Calculated properties

LDA (VWN) predicts that SbAsTe3 (space group C2/m) (remark: doubtful: the gap is so narrow that the bands may be crossed or inverted) has a calculated band gap of 0.0 eV. HSEsol predicts that PdCN2 (space group P63/mmc, #194) (remark: doubtful: a missing or small moment may come from starting with too little spin, or none) has a calculated band gap of 0.0 eV. MS2 predicts that B8 magnesium telluride (uniaxial strain ε = +2% along [11-20]) has a calculated band gap of 1.1 eV. In the lab, unstrained MgTe (phase not stated) shows a band gap of 3.5 eV (approximate). HSE06 gives Sc5Ag4Li (space group P4/mmm, #123) a calculated band gap of 0.0 eV. r2SCAN gives Ba2Mg2SiGe (space group Pmc21, #26) a calculated band gap of 0.3 eV. r2SCAN predicts that beta-aluminium titanate (space group Cmcm, #63) (+1.2% (001) biaxial strain) has a calculated band gap of 3.4 eV. HISS predicts that RhSn4 (space group P3121, #152) (at p = 0.5 GPa) has a calculated band gap of 0.0 eV. HSEsol predicts that Al3GaSe6 (space group Cm, #8) (+3% (001) biaxial strain) has a calculated band gap of 3.0 eV. HSE06 predicts that Cd3ZnS3Te (space group Amm2, #38) (remark: doubtful: the gap is so narrow that the bands may be crossed or inverted) has a calculated band gap of 0.1 eV. revTPSS gives Zn3Hg2S4Se (space group I-4m2) a calculated band gap of 0.5 eV. B3LYP predicts that C6H8Cl2N2Pd (space group P2/c, #13) has a calculated band gap of 3.3 eV. SOGGA11 predicts that MnPt7 (space group I4/mmm) (+2.25% uniaxial strain along [001], other dimensions held) has a calculated band gap of 0.0 eV. LDA gives PdPbBr6 (space group R-3m, #166) (same cell size and shape as PdPbCl6) a calculated band gap of 0.0 eV. HSE06 gives wurtzite cadmium(II) oxide (space group P63mc, #186) a calculated band gap of 0.9 eV. In experiments on CdO (Fm-3m), the optical gap is 2.2 eV. optB88-vdW predicts that SrSi2-type barium disilicide has a calculated band gap of 0.0 eV. Experiment gives BaSi2 (Pnma) a band gap of 1.24 eV (diffuse reflectance). B3LYP gives Mg2BO3F (space group R-3c) a calculated band gap of 6.4 eV. PBEsol predicts that Fe3Ga2Si4 (space group Cmcm, #63) has a calculated band gap of 0.0 eV. BEEF-vdW predicts that Sc2NiC4 (space group Ibam, #72) has a calculated band gap of 0.0 eV. r2SCAN predicts that BaSrPb2Zn2N4 (space group Amm2, #38) (same cell size and shape as BaSrCa2Zn2N4) has a calculated band gap of 0.0 eV. r2SCAN+rVV10 predicts that calcium carbonate (space group Pmmn, #59) (same cell size and shape as SrCO3) has a calculated band gap of 4.7 eV. HSE06 gives BaSrLa2CoTe2O12 (space group R3, #146) a calculated band gap of 4.1 eV. vdW-DF2 predicts that zinc telluride (space group P63/mmc, #194) (at p = 4 GPa) has a calculated band gap of 0.0 eV. Experimentally, ZnTe (cubic, F-43m) at ambient pressure has a band gap of 2.26 eV (300 K). HSE06 gives Ta4Ir5P5 (space group I-4, #82) (at p = 6 GPa) a calculated band gap of 1.6 eV. r2SCAN+rVV10+SOC predicts that C14H24Ge2 (space group C2/m) has a calculated band gap of 4.9 eV.